* cubic RbCaIrH₆ (F4̄3m): LDA elastic modulus C44 7.42 GPa, ν_VRH 0.373, polycrystalline longitudinal sound velocity 3.396 km/s, transverse acoustic velocity vT in polycrystalline form 1.529 km/s, elastic Debye temperature θD 224.2 K
* BaPtGaSn2 (I4mm): r2SCAN+SOC mean atomic volume 25.2 Å^3/atom
* Cd3Zn2Se2Te3 (Imm2), +2% biaxial strain in the (010) plane: PBEsol mean atomic volume 29.7 Å^3/atom
* Ba2SrCaAu (P4/mmm): HISS+SOC computed electronic band gap 0.00 eV
* trigonal SrAg₂Se₂ (P3̄m1): optB88-vdW harmonic average of the effective mass of holes over crystal directions 0.194 mₑ
* LiInS2 (R-3m): PBEsol static dielectric constant 22.5
* D022 VNi₃, sheared by +3.38% between the [100] and [001] axes: HSE06 (remark: without LO-TO splitting) ω_max(Γ) 288 cm⁻¹
* rhombohedral CuPtF₆ (R3̄), +2% [0001] uniaxial strain: r²SCAN density of states within about 0.2 eV of the Fermi energy 0.645 states/eV per atom, degree of spin polarisation around EF -100 %, highest spin magnetic moment among all atomic sites 0.792 μ_B, strain energy Es 0.851 meV/atom, stress along the uniaxial loading direction (positive for tension) 1.198 GPa
* TaNO (C2/m), -2.4% biaxial strain in the (001) plane: r2SCAN+D3(BJ) strain energy Es 24.35 meV/atom, half-trace of the in-plane stress tensor (compression negative) -12.23 GPa
* D022 VPd₃: MEAM (force field) mean atomic volume 14.5 Å^3/atom [expt.: volume = 14.34 Å³/atom (diffraction)]
* MgLa2HfO6 (R-3): r²SCAN enthalpy of formation -3.62 eV atom⁻¹
* orthorhombic InAl₄N₅ (Imm2): PET-OMAD-S (machine-learned potential) Hill shear modulus 95.14 GPa, modulus of elasticity (Hill average) 242.7 GPa, ν_VRH 0.275, empirical Vickers hardness estimate 14.37 GPa, polycrystalline longitudinal sound velocity 8.465 km/s, transverse acoustic velocity vT in polycrystalline form 4.714 km/s
* trigonal SnGeSi (P3̄m1): GFN1-xTB (tight binding) mean atomic volume 26.0 Å^3/atom
* monoclinic Cs₆H₄IBr (C2/m): r2SCAN+rVV10 CBM effective mass 0.51 mₑ
* trigonal InAlWO₆ (P3̄1c): PBEsol computed minimum direct energy gap 2.826 eV
* orthorhombic IrAlS (Pmn2₁): PET-OMat-S (machine-learned potential) mean atomic volume 16.5 Å^3/atom
* rhombohedral CdGa₄P₄Se (R3m): PBEsol mean atomic volume 21.4 Å^3/atom
* tetragonal Mg₂GeSiN₄ (I4̄): optB88-vdW mean atomic volume 11.5 Å^3/atom
* PdAg2Ga (Fmmm): PBEsol density of states within about 0.4 eV of the Fermi energy 0.316 states/eV per atom, Hill shear modulus 29.13 GPa, modulus of elasticity (Hill average) 81.18 GPa, highest zone-center phonon frequency of the computed cell 217.6 cm⁻¹, ν_VRH 0.393, polycrystalline longitudinal sound velocity 4.000 km/s
* rhombohedral MgAgCl₃ (R3̄), biaxial ε∥ = +4.5%, (0001) plane: r2SCAN+D3(BJ)-ATM computed electronic band gap 3.68 eV
* orthorhombic HfTiSi (Fmmm): r2SCAN+SOC computed electronic band gap 0.00 eV
* tetragonal BaCuSn₂Ge (I4mm): SevenNet-0 (machine-learned potential) elastic modulus C44 11.82 GPa, highest zone-center phonon frequency of the computed cell 171.2 cm⁻¹, energy relative to the composition-weighted average of BaCuSn₃ and BaCuGe₃ in their I4mm forms -6.529 meV/atom, ν_VRH 0.386, polycrystalline longitudinal sound velocity 3.142 km/s, transverse acoustic velocity vT in polycrystalline form 1.353 km/s
* monoclinic Zr₂Mo₂CN (P2/m): SevenNet-0 (machine-learned potential) enthalpy of formation -0.66 eV atom⁻¹
* BaCu2S2 (I41/amd), -2% biaxial strain in the (001) plane: PBEsol strain energy Es 4.478 meV/atom, half-trace of the in-plane stress tensor (compression negative) -1.569 GPa